Computed values

Crystal  Space group  Case  Theory  Remark  Result  expt.
orthorhombic zinc diphosphide  Imm2  (110) surface  r2SCAN  -  surface formation energy 0.72 J/m2  -
CdSnAsP  I212121  -  r2SCAN+rVV10  -  magnetic moment per atom 0.00 μ_B/atom  -
hexagonal bismuth tantalum sulfide Bi2Ta3S6  P6_3/mcm  -  r2SCAN+rVV10  -  ρ 7.78 g/cm^3; energy relative to the most stable decomposition products -34 meV atom⁻¹; crystal binding energy relative to isolated atoms 5.45 eV atom⁻¹; electronic DOS g(EF) 0.30 per eV per atom  -
orthorhombic dilithium iron tetrachloride  Imma  -  r2SCAN+U+rVV10  -  magnetic moment per atom 0.00 μ_B/atom  -
zinc-blende cadmium(II) selenide  F-43m  -  r2SCAN+rVV10  -  formation energy per atom -0.73 eV atom⁻¹  CdSe (α (hexagonal), P63mc): formation enthalpy = -136 kJ/mol (298 K)
ZnGaON  Pmc21  -  derived from HSE06, and from the study of doping limits (r2SCAN, against HSE06's band edges)  -  energy difference between the n-type and p-type doping limits 0.61 eV  -
tetragonal calcium lanthanum aluminum oxide CaLaAlO4  I4mm  -  HSEsol  -  magnetic moment per atom 0.00 μ_B/atom  -
tetragonal magnesium beryllium tin arsenide MgBeSn2As4  I-42m  (114) surface  r2SCAN+rVV10  may be polar  surface formation energy 0.93 J/m2  -
hexagonal Hf36Si17C18Sb  P-6m2  -  r2SCAN  -  formation energy per atom -0.84 eV atom⁻¹  -
hexagonal mercury titanium nitride HgTi3N2  P6_3/mmc  (10-10) surface  the study of adsorption in HSE06+D4 (starting from r2SCAN's structures)  -  ΔE_H* (HSE06+D4) -1.15 eV; E_ads of OH (HSE06+D4) -2.34 eV; HSE06-D4 adsorption energy of H relative to that of OH 1.19 eV  -
tetragonal Pd-In-Bi compound Pd6InBi  P4/mmm  (113) surface  r2SCAN  -  surface formation energy 1.26 J/m2  -
cubic scandium gallium carbide Sc3GaC  Pm-3m  -  r2SCAN  -  ρ 4.04 g/cm^3; energy relative to the most stable decomposition products -154 meV atom⁻¹; crystal binding energy relative to isolated atoms 5.29 eV atom⁻¹; electronic DOS g(EF) 0.07 per eV per atom  -
tetragonal ZnGa2SiAs4  I-42m  aluminum at an interstitial site  the study of a defect in DD-RSH-CAM (with r2SCAN's lattice and size correction)  -  DD-RSH-CAM donor ionization energy 0.08 eV; EA − E_VBM of the defect (DD-RSH-CAM) 1.74 eV; DD-RSH-CAM depth of the defect's deepest level from the nearer band edge 0.66 eV  -
monoclinic Mo9O26  P2/c  -  r2SCAN+U  -  atomic volume 14.3 Å³/atom  volume = 13.86 Å³/atom (diffraction)
monoclinic Ti8C3N2  C2/m  (20-1) surface  r2SCAN  on the Ti2C side of (20−1), with the saddle 0.34 eV below the gas  Ea(H2O(g) dissociative adsorption, r2SCAN) 0.00 eV  -
orthorhombic La-Zn-Sn compound La3Zn2Sn2  Immm  -  r2SCAN+rVV10  -  shear modulus μ 36 GPa; Young's modulus (Y) 90 GPa  -
tetragonal zinc indium gallium telluride ZnInGaTe4  I-4  -  G0W0 with spin-orbit coupling  -  theoretical band gap 1.78 eV  -
UPt2Ga  P63/mmc  -  r2SCAN  -  formation energy per atom -0.89 eV atom⁻¹  -
HgAl2Se2  R-3m  -  rev-vdW-DF2  -  formation energy per atom -0.56 eV atom⁻¹  -
weberite-type Dy3TaO7  C222_1  -  r2SCAN  -  atomic volume 13.3 Å³/atom  -
hexagonal zirconium oxide Zr3O  P6_322  (11-21) surface  RPBE  -  ΔE_N (RPBE) -3.34 eV  -
trigonal iron vanadium telluride FeVTe2  P3m1  -  r2SCAN+rVV10  the magnetic order is undecided  magnetic moment per atom 0.00 μ_B/atom  -
α-tungsten semicarbide  P-3m1  -  r2SCAN  -  ρ 16.82 g/cm^3; energy relative to the most stable decomposition products 184 meV atom⁻¹; crystal binding energy relative to isolated atoms 7.78 eV atom⁻¹; electronic DOS g(EF) 0.45 per eV per atom  density = 17.34 g/cm³ (Mo2C type, x-ray); W2C (hexagonal): cohesive energy = 8.44 eV per atom (atomization energy from thermochemical data at 298 K)
Pb4(CO3)Cl6·H2O  P21/m  -  r2SCAN+rVV10  -  ρ 5.89 g/cm^3; energy relative to the most stable decomposition products -5 meV atom⁻¹; crystal binding energy relative to isolated atoms 4.02 eV atom⁻¹  density = 5.71 g/cm³ (barstowite, measured specific gravity)